When Sr3CaS4 (P4/mmm) is calculated with PET-OMat-S+D3(BJ) (machine-learned potential), the enthalpy of formation is -2.30 eV per atom.
When PbMnCdF6 (P312) (on the lattice of PbMnZnF6) is calculated with rSCAN, the mh* (harmonic average over directions) is 2.679 m0 and the maximum local spin moment is 4.581 μ_B.
We ran GW (G₀W₀@PBEsol) on ruthenium(VIII) oxide (RuO4) (C2/c) ((001) biaxial strain, ε = +2%) and found that its calculated band gap Eg is 4.86 eV.
When Bi2O8PdPt (P2/m) ((100) biaxial strain, ε = -0.5%) is calculated with PBEsol+DMFT (remark: doubtful: the cells may differ in a second way, such as a distortion that only some of them made, so their differences needn't come from the stated change), the largest lasting magnetic moment of any d shell in the paramagnetic regime is 0.206 μ_B and the QP mass enhancement is 1.108.
When LaOSe2Te (P4/nmm) is calculated with MACE-MPA-0 (machine-learned potential), the cell volume per atom is 24.1 Å³ per atom.
When CaN6 (Fddd) (-1.2% biaxial strain in the (100) plane) is calculated with HSE06, the cell volume per atom is 13.3 Å³ per atom.
When AlNi12Si3 (P4/mmm) is calculated with HSE06, the calculated band gap Eg is 0.00 eV.
We ran HSE06 on Al6As7In2P (P3m1) and found that its calculated band gap Eg is 1.78 eV.
We ran AM05 on AgO2Rb5S (P4/mmm) and found that its calculated band gap Eg is 1.44 eV.
We ran r2SCAN on NbW6 (C2/m) and found that its lattice parameter a is 18.33 Å, its b is 4.510 Å, its c-axis lattice parameter is 2.756 Å, its ρ is 17.52 g/cc, its mean nearest-neighbour (NN) spacing is 2.735 Å and its lattice angle β of the conventional cell is 95.68 degrees.
When WC-type niobium mononitride is calculated with HSE06, the mean density of states in a window of roughly ±0.2 eV centred on EF is 0.026 states/eV per atom.
We ran HSE06 on CdCu7S5Se3 (P3m1) and found that its calculated band gap Eg is 0.00 eV.
We ran HSE06 on HfMoO8TiZr (P222) (+1.6% [010] uniaxial strain) and found that its largest O–ligand distance in the first coordination shell is 2.181 Å and its average Poisson strain is -0.371 %.
We ran PBEsol+D3(BJ) on AlAsGa2P2 (I4/mmm) and found that its enthalpy of formation is -0.16 eV per atom.
When anti-Ruddlesden–Popper As2Ca4O (I4/mmm) (+1.5% (100) biaxial strain, out-of-plane dimension fixed) is calculated with HSE06, the calculated min. direct gap is 2.219 eV, the energy difference ΔE with respect to the unstrained lattice is 4.494 meV atom⁻¹ and the avg. in-plane stress (+ = tension) is 2.151 GPa.
When AlCoRh (F-43m) (with the lattice vectors of CoCuAl) is calculated with LDA, the net spin moment is 0.60 Bohr magnetons per atom.
We ran PET-OMat-S (machine-learned potential) on CuTe8Ti4 (F-43m) and found that its longitudinal sound velocity vl (polycrystalline) is 3.276 km s⁻¹, its speed of sound (shear waves, polycrystal) is 1.773 km s⁻¹ and its elastic Debye temperature θD is 196.2 K.
We ran HSE06+D3 on carbon dioxide phase I and found that its calculated band gap Eg is 8.57 eV.
We ran v2-sregTM on Ba2AsTaO6 (Fm-3m) and found that its mh* (harmonic average over directions) is 0.337 m0 and its median photon energy of the optical transitions is 6.260 eV.
When Ta2Nb2Ir5 (Immm) is calculated with optB88-vdW, the mean density of states in a window of roughly ±0.2 eV centred on EF is 0.591 states/eV per atom.
We ran r2SCAN on F5LaSr (C2/c) and found that its cell volume per atom is 15.0 Å³ per atom.
We ran OFR2 on MgO3Sn2 (P3m1) (with the lattice vectors of MgZn2O3) (remark: doubtful: a control may not isolate what it is meant to, or may not be quite as described) and found that its calculated band gap Eg is 0.00 eV.
When Pd2Se3 (R-3m) (P = 2 GPa) is calculated with rVV10, the cell volume per atom is 19.8 Å³ per atom.
When Pd2B (I4/mcm) is calculated with mBEEF, the cell volume per atom is 11.5 Å³ per atom. In experiments on Pd2B (Pnnm), the volume is 12.47 Å³/atom (diffraction).